Task: estimate the r2SCAN meta-GGA result for SrNiZnGe2 in I4mm.
Answer: theoretical bandgap energy 0.00 eV

Task: estimate the DFT (PBEsol) result for Cu6SnSb in Fm-3m (lattice parameters set to Rh6SnSb values).
Answer: theoretical bandgap energy 0.00 eV

Task: estimate the r2SCAN meta-GGA result for In3AlAs2Sb2 in P3m1 (-2% uniaxial strain along [0001]).
Answer: theoretical bandgap energy 0.00 eV

Task: estimate the optB88-vdW result for scheelite-type YVO4.
Answer: theoretical bandgap energy 2.66 eV
Experimentally, YVO4 (zircon, I41/amd) has a band gap of 3.8 eV (single crystal, optical absorption and reflectance).

Task: estimate the B1WC result for Na2PbGeTe4 in I-42m.
Answer: theoretical bandgap energy 1.08 eV

Q: What does PBE0 give for BaAu2O4 in I41/a (under uniaxial strain of +2.4% in the [001] direction, other dimensions fixed)?
A: The theoretical bandgap energy is 3.67 eV.

Task: estimate the B3PW91 result for In4AlP3Sb2 in Imm2.
Answer: theoretical bandgap energy 1.04 eV

Task: estimate the TASK result for NaCl-type TlBr.
Answer: theoretical bandgap energy 4.08 eV
In the lab, TlBr (Pm-3m) shows a band gap of 2.68 eV.

Task: estimate the DD-RSH-CAM result for RbCl in P63/mmc.
Answer: theoretical bandgap energy 8.29 eV
In the lab, RbCl (rock salt, Fm-3m) shows a band gap of 8.5 eV (mostly low-temperature values).

Q: What does DFT (PBEsol) give for ordered Sr0.5Ca0.5O in R-3m (-4.5% (11-20) biaxial strain, out-of-plane dimension fixed)?
A: The theoretical bandgap energy is 3.03 eV.

Q: What does r2SCAN+rVV10 give for BaSn2 in Pnma?
A: The theoretical bandgap energy is 0.26 eV.

Q: What does DFT (PBEsol) give for CsAuH2 in R-3m (remark: doubtful: it relaxed to a cell whose proportions differ from the given one's by over 8%)?
A: The theoretical bandgap energy is 2.93 eV.